First-principles data

compound & space group & case & functional & remark & result & lab value \\
\hline
tantala & Pmmn & ε_[100] = -0.5%, uniaxial & PBEsol & - & a 3.826 Å; cell length b 13.05 Å; lattice constant c 3.867 Å; density 7.600 g cm⁻³; mean NN distance 1.930 Å; minimum first-shell distance around Ta 1.903 Å & unstrained Ta2O5 (phase not stated): density = 8.2 g/cm³ (printed as specific gravity) \\
antipolar orthorhombic zirconium dioxide & - & shear strain of +4.5% between the [010] and [001] directions & PBEsol & - & electron band mass 1.34 m0 & - \\
Ir8Ni & I4/mmm & - & PBEsol & - & V/N 13.8 Å³ per atom & - \\
CdSnCl6 & R-3 & - & SevenNet-0+D3(BJ) (machine-learned potential) & - & enthalpy of formation -1.14 eV per atom & - \\
lithium zirconium cobalt silicide (LiZrCoSi) & F$\bar{4}$3m & keeping the LiZrIrSi lattice & MACE-MPA-0+D3(BJ) (machine-learned potential) & - & longitudinal wave velocity of the polycrystalline aggregate 5.783 km/s; polycrystalline shear wave velocity 3.647 km/s; elastic Debye temperature θ$_D$ 490.7 K & - \\
Mn$_2$NiSn$_3$ intermetallic & Cmmm & - & HSE06 & - & average DOS within approximately ±0.2 eV of the Fermi level 0.327 states/eV per atom; spin polarization near the Fermi level -4.50 %; maximum atom-resolved spin moment 4.151 Bohr magnetons & - \\
lanthanum yttrium oxide & R$\bar{3}$ & R$\bar{3}$ ordering, 56% unlike pairs & HSE06 & - & enthalpy of formation -3.65 eV per atom & - \\
inverse Heusler Fe$_2$CoGe & - & +2% biaxial strain parallel to (110) & PBEsol & - & atomic orbital magnetic moment (most magnetic element) 0.035 Bohr magnetons; E(ε) − E(0) 10.49 meV atom⁻¹; mean in-plane normal stress in the tension-positive convention 7.181 GPa & - \\
FeCo$_4$In$_5$ intermetallic & P4/mmm & ε_[110] = +0.8%, uniaxial & SevenNet-l3i5 (machine-learned potential) & - & V/N 15.6 Å³ per atom & - \\
titanium niobium nitride (Ti$_2$NbN$_3$) & Immm & -2% biaxial strain parallel to (010) & optB88-vdW & - & calculated energy gap 0.00 eV & - \\
KNaLiAg3P2 & R3m & - & vdW-DF-cx & doubtful & electron band mass 0.31 m0 & - \\
Nb$_8$Pd intermetallic & Fmmm & - & SCAN+rVV10 & - & V/N 17.3 Å³ per atom & - \\
lonsdaleite (C) & P63/mmc & - & PET-MAD-S 1.6 (machine-learned potential) & - & V/N 5.7 Å³ per atom & volume = 5.56 Å³/atom (diffraction) \\
rhombohedral double perovskite Ba$_2$BiSbO$_6$ & - & -0.5% biaxial strain parallel to (0001) & PBEsol & - & strong-absorption edge at α = 10 × 10⁴ cm⁻¹ 2.752 eV; optical reflectivity at a wavelength of 589 nm 19.94 %; n at 589 nm 2.613; k (589 nm) 0.000; n at 193 nm 2.250; k (193 nm) 1.124 & - \\
RbKGe2H6 & Pm & - & LDA & - & calculated energy gap 2.04 eV & - \\
As$_2$S$_2$Se & R3m & keeping the Sb$_2$S$_2$Se lattice & v2-sregTM & - & electron band mass 0.19 m0 & - \\
LuNi2Al3 & P6/mmm & - & PBE & - & magnetic moment 0.00 μ_B/atom & - \\
gallium orthophosphate & I4$_1$/a & pressure: 6 GPa & HISS & - & calculated minimum vertical band gap 7.780 eV & GaPO4 (P3121) at ambient pressure: band gap = 7.1 eV \\
Mo$_6$NiGa intermetallic & Pm$\bar{3}$ & - & SevenNet-0 (machine-learned potential) & without LO-TO splitting & highest phonon wavenumber at q = 0 (without LO–TO splitting) 291 cm-1 & - \\
LaPd3B & Pm-3m & - & r2SCAN & - & average DOS within approximately ±0.2 eV of the Fermi level 0.786 states/eV per atom & - \\
Ba$_4$Zn$_2$PNAs$_2$ & Pm & -1.5% equibiaxial strain in (001), other strain components zero & BLYP+D3(BJ) & doubtful & electron band mass 0.71 m0 & - \\
lead tin zinc selenide (Pb$_5$SnZnSe$_7$) & R3m & - & HSE06 & - & calculated minimum vertical band gap 0.885 eV & - \\
RbIrF6 & R-3m & on the lattice of KIrF6 & PBEsol & - & optical reflectivity at a wavelength of 589 nm 10.67 %; n at 589 nm 1.970; k (589 nm) 0.001; n at 193 nm 2.312; k (193 nm) 0.316 & - \\
FeRh4ZnPb2 & P4/mmm & - & r2SCAN & - & V/N 15.7 Å³ per atom & - \\
SbSe & P-3m1 & - & rev-vdW-DF2 & - & V/N 27.8 Å³ per atom & - \\
WMoRuNi intermetallic & Pmm2 & - & OFR2 & - & calculated energy gap 0.00 eV & - \\
Ta$_2$Re$_7$ intermetallic & P$\bar{3}$m1 & - & PBEsol & - & V/N 15.2 Å³ per atom & - \\
SnGe11 & C222 & -1% biaxial strain in the (010) plane & PET-OMat-S (machine-learned potential) & - & V/N 24.7 Å³ per atom & - \\
Pd$_4$In$_3$ intermetallic & I4/mmm & - & SOGGA11 & - & average DOS within approximately ±0.2 eV of the Fermi level 0.439 states/eV per atom & - \\
PbMg$_4$S$_3$Se$_2$ & Imm2 & keeping the PbCd$_4$S$_3$Se$_2$ lattice & PBEsol & - & calculated minimum vertical band gap 1.841 eV & - \\
Sc2Si4O11 & P-1 & -0.8% uniaxial strain along [100] & rev-vdW-DF2 & - & V/N 14.6 Å³ per atom & - \\
Nb$_2$ZrSeTe$_5$ & P3m1 & +2.4% biaxial strain parallel to (0001) & HSE06+D3(BJ) & - & average DOS within approximately ±0.2 eV of the Fermi level 0.464 states/eV per atom & - \\